First-principles data

hexagonal lead monotelluride (space group P63/mmc) / DFT-HSE06 / calculated band gap 0.42 eV; vs expt.: PbTe (rock salt, Fm-3m): band gap 0.19 eV (4 K, earlier experiment)
tetragonal Nb4CN2 (100) surface (space group I-4m2), thickness t = 6.6 Å / r2SCAN+SOC / calculated band gap 0.00 eV
Li3Cl2Br (space group I4/mmm) / PBE0 / calculated band gap 7.76 eV
YTeF (space group P4/nmm) / DFT-PBEsol / calculated band gap 0.32 eV
trigonal Sc2CSe (11-20) surface (space group P3m1), thickness t = 5.7 Å / DFT-PBE / calculated band gap 0.95 eV
ordered Hf0.5Zr0.5O2, (001)-oriented slab, film thickness ca. 8 Å, Miller indices {101} in the underlying tetragonal lattice, Se substitution at the outermost O positions / RPBE / calculated band gap 1.56 eV
NbMoAs2 (space group P21/m), (010) surface, 6.9 Å film / PW91 / calculated band gap 0.00 eV
α-MgH2 (space group P42/mnm), (001) surface, 13.5 Å film / PBEsol+D3(BJ) / calculated band gap 3.16 eV
HfTiO4 (space group Pmc21) / DFT-PBEsol / calculated band gap 2.78 eV; vs expt.: HfTiO4 (orthorhombic, Pbcn): optical gap 3.42 eV (film, annealed, indirect allowed transition, XPS Hf:Ti 0.38:0.62, optical absorption)
hexagonal NaLiCa6N2 (space group P-6m2) / DFT-PBE / calculated band gap 0.00 eV
trigonal GeSSe (space group P3m1), nanosheet, 2-layer / PBE+D3 / calculated band gap 0.00 eV
monoclinic diniobium pentoxide (space group P2/m) / PBE0@PBE / calculated band gap 4.10 eV; vs expt.: band gap 3.1 eV (monoclinic, powder, diffuse reflectance spectroscopy)
monoclinic Sc2TaNbO8 (space group P2) / PBEsol0 / calculated band gap 5.92 eV
6R-CaGe2 (space group R-3m), (11-20) surface, 6.0 Å film / DFT-PBEsol / calculated band gap 0.00 eV
monoclinic In4BP5 (space group Cm) / HSE06@PBE / calculated band gap 1.00 eV
BSb (space group F-43m) / B3LYP / calculated band gap 1.95 eV
ZnSiCl6, nanosheet / HSE06@PBE / calculated band gap 5.28 eV
rhombohedral MgZnSnGeO6 (space group R3) / HSE06@PBE / calculated band gap 4.16 eV
orthorhombic TiGaSb (100) surface (space group Fdd2), thickness t = 5.3 Å / DFT-PBE / calculated band gap 0.00 eV
rhombohedral elemental bismuth (0001) surface (space group R-3m), thickness t = 15.5 Å / revPBE / calculated band gap 0.00 eV; vs expt.: bulk Bi (R-3m): smallest direct gap 0.01 eV (semimetal, gap at L point, approximate)
monoclinic NbCoTe2 (space group P21/c) / PBE+D3(BJ) / calculated band gap 0.00 eV
orthorhombic IrPtSi2 (space group Pmn21) / r2SCAN+rVV10 / calculated band gap 0.00 eV
β-YPS / HSE06@PBE / calculated band gap 6.57 eV
Pb3Se2Te (space group P21/m) / DFT-PBEsol / calculated band gap 0.35 eV
trigonal Ga3Al3As2PSb3 (space group P31m) / HSE06@PBE / calculated band gap 0.73 eV
In2AlGaO6 (space group Cm) / PBE0@PBE / calculated band gap 3.69 eV
wurtzite zinc monoxide (10-10) surface, thickness t = 5.7 Å / r2SCANh+D4 / calculated band gap 2.55 eV; vs expt.: bulk ZnO (P63mc): band gap 3.37 eV (powder, 10 K, photoluminescence)
ZnCd3Se4 (space group I-42m), sheet, 2 layers / rVV10 / calculated band gap 1.26 eV
rhombohedral MgZn3Sn2O8 (space group R-3m) / DFT-PBE / calculated band gap 0.69 eV
PbSrSn2O6 (space group P4/mmm) / mBJ / calculated band gap 2.83 eV
CuAu-type NaBi / LDA+SOC / calculated band gap 0.00 eV; vs expt.: band gap 0 eV (L1_0, a metal, no gap)
monoclinic ordered Bi2S1.5Se1.5 (space group C2/m) / HSE06@PBE / calculated band gap 0.61 eV